Computed values

Formula	Space group	System	Method	Remark	Result	lab value
Al7InGa2As4Sb6	Pm	-	PBEsol	-	formation energy -0.19 eV per atom	-
Mg5In	P-62m	Si substituting for In, 1 in 6	r2SCAN	-	lattice constant a 5.476 Å; lattice constant c 5.097 Å; mean distance from the doped site to its 12 nearest neighbours 3.093 Å; change in volume per atom -1.340 %	-
Nb2Cr2CN	P4mm	-	PET-OMat-S (machine-learned potential)	-	formation energy -0.49 eV per atom	-
V2CN	P4/mmm	W atom occupying a vanadium lattice site (next to 4 C and 2 N), 1 in 16	r2SCAN	doubtful	substitution energy 1.81 eV	-
Ag3PS4	Pmn2_1	(100) facet, 3.8 Å film	HSE06@PBE	-	calculated band gap 2.95 eV	bulk Ag3PS4 (Pmn21): band gap 2.43 eV (powder, diffuse reflectance)
MnP-type PdSi	Pnma	(001) facet, 12.2 Å film	MACE-MPA-0 (machine-learned potential)	-	surface energy 1.47 J/m²	-
HfPb2Si3N8	C2	-	PET-MAD-S 1.6 (machine-learned potential)	-	shear modulus (Hill average) 72.12 GPa; Young's modulus (Hill average) 186.3 GPa; highest zone-centre vibration of the computed cell 933.4 cm⁻¹; Poisson's ratio (Hill average) 0.292; longitudinal speed of sound in a polycrystal 5.755 km/s; transverse speed of sound in a polycrystal 3.121 km/s	-
chalcopyrite ZnGeAs2	I-42d	under +3% of biaxial strain in the (001) plane	mBJ	-	calculated widest gap near the Fermi level 0.809 eV; calculated gap between filled and empty levels 0.809 eV	unstrained ZnGeAs2 (I-42d): band gap 1.15 eV
C15 CaAl2	Fd-3m	In atom occupying an Al lattice site, 1 in 16	WC	-	density of states within about 0.4 eV of the Fermi level 0.511 states/eV per atom	-
Sc2InAlN4	P2/m	-	PBE	-	lattice constant a 5.401 Å; lattice constant b 3.186 Å; lattice constant c 5.516 Å	-
alpha-Li3N	-	-	r2SCAN+D3(BJ)	doubtful: it includes the strain energy of another functional's geometry	formation energy -0.47 eV per atom	formation enthalpy -164.6 kJ/mol (298 K)
TiCoNiSi6	P3m1	Cu atom occupying a Si lattice site (next to 3 Co, 6 Si and 1 Ti), 1 in 24	PBE	-	density of states within about 0.4 eV of the Fermi level 0.349 states/eV per atom	-